First-principles data

[DFT (r2SCAN)] titanium ruthenium copper antimonide Ti3Ru2CuSb3 (Imm2): E_form = -0.57 eV per atom
[PBEsol, fully quasi-harmonic] strontium silver silicide SrAg2Si2 (I4/mmm): average linear CTE at room temperature from full quasi-harmonic PBEsol calculations = 16.7 ×10⁻⁶ K⁻¹
[DFT (r2SCAN)] vanadium chromium carbide VCr2C2 (Cmcm): atomic volume = 9.5 Å^3/atom; vs measured: volume = 9.27 Å³/atom (diffraction)
[DFT (PBEsol)] magnesium aluminum germanide MgAlGe (P4/nmm): mass density = 3.66 g/cc, D(EF) = 0.36 per eV per atom
[PBEsol, harmonic] Lu2SnC MAX phase, element: Sn: single-axis r.m.s. vibration amplitude of tin at 298 K calculated with the PBEsol functional = 0.144 Å
[r2SCAN+rVV10] indium titanium sulfide In2TiS2 (P-3m1): mass density = 5.20 g/cc, energy above the lowest-energy combination of other phases = 29 meV/atom, cohesive energy = 4.22 eV per atom, D(EF) = 0.51 per eV per atom
[DFT (PBE)] LaNi2B2C2 (I4/mmm): mass density = 6.01 g/cc, energy above the lowest-energy combination of other phases = 155 meV/atom, cohesive energy = 6.22 eV per atom, D(EF) = 0.37 per eV per atom
[DFT (r2SCAN)] scandium titanium sulfide Sc3TiS4 (Pm-3m): mass density = 3.71 g/cc, cohesive energy = 5.53 eV per atom, D(EF) = 0.381 per eV per atom